First-principles data

CaPtGa6 in P4/mmm; vdW-DF-C09; calculated electronic band gap 0.00 eV
B2 PdIn, -3% (111) biaxial strain; DFT-r2SCAN; calculated electronic band gap 0.00 eV [measured: unstrained PdIn (B2, Pm-3m): band gap 0 eV (a metal, no gap)]
FeCo5Ga4 in P4/mmm, tetragonal, +1.6% (100) biaxial strain; DFT-PBEsol; calculated electronic band gap 0.00 eV
Sr2HfAsO6 in P2_1/c, monoclinic; DFT-r2SCAN; calculated electronic band gap 0.00 eV
Ta2GaC in P63/mmc, at 15 GPa; DFT (LDA); calculated electronic band gap 0.00 eV
PtF4 in I41md, +1.5% uniaxial strain along [110], other dimensions held; DFT-HSE06; calculated electronic band gap 3.36 eV
O in C2/m, at 1.5 GPa; HSE06+D3(BJ); calculated electronic band gap 1.87 eV
NaC in I41/acd; GW (G0W0 from HSE06); calculated electronic band gap 6.24 eV
Pb3MgHg2Te6 in Cmmm, orthorhombic, P = 8 GPa; DFT-HSE06; calculated electronic band gap 0.00 eV
La6GeTe3S2 in C2/m, monoclinic, -1.2% [010] uniaxial strain; DFT-HSE06; calculated electronic band gap 0.00 eV
MgPd3 in Pmmn, at 6 GPa; vdW-DF3-opt1; calculated electronic band gap 0.00 eV
In6GaAlN8 in P3m1, +1.2% biaxial strain in the (0001) plane; DFT-r2SCAN; calculated electronic band gap 0.67 eV
ordered Fe2Ga0.5Al2.5 in P4/mmm, tetragonal, non-spin-polarized; DFT-PBEsol; calculated electronic band gap 0.00 eV
InGaSe3 in R3m, rhombohedral; BEEF-vdW; calculated electronic band gap 0.00 eV
Li2HgGeS2Se2 in Fmm2, orthorhombic; DFT-HSE06; calculated electronic band gap 2.14 eV
In5AlAs4Sb2 in Pmm2, orthorhombic, shear strain of +3.6% between the [010] and [100] directions; M11; calculated electronic band gap 4.34 eV
CoAu3In2 in Cm, monoclinic; DFT-r2SCAN; calculated electronic band gap 0.00 eV
cubic hafnium(IV) nitride in I-43d, cubic, +1.5% (110) biaxial strain; DFT-HSE06; calculated electronic band gap 1.90 eV [measured: unstrained Hf3N4 (I-43d): band gap 1.8 eV (at an unstated temperature, by x-ray absorption and emission)]
Sr2PtCd3Ga4 in P-4m2, tetragonal, same cell size and shape as Sr2PtZn3Ga4; DFT-r2SCAN; calculated electronic band gap 0.00 eV
ordered Mo0.25W0.75Te2 in Imm2, orthorhombic, -2% (010) biaxial strain; PBE0; calculated electronic band gap 1.80 eV
BaFeCoP2 in I-4m2, tetragonal; BEEF-vdW; calculated electronic band gap 0.00 eV
CrZrN2 in C2/m, monoclinic, 120° spiral spin structure; DFT-HSE06; calculated electronic band gap 0.00 eV
inverse perovskite Sc3InN, P = 4.5 GPa; HSEsol; calculated electronic band gap 0.00 eV
KrF3 in P21/c; MN15; calculated electronic band gap 6.64 eV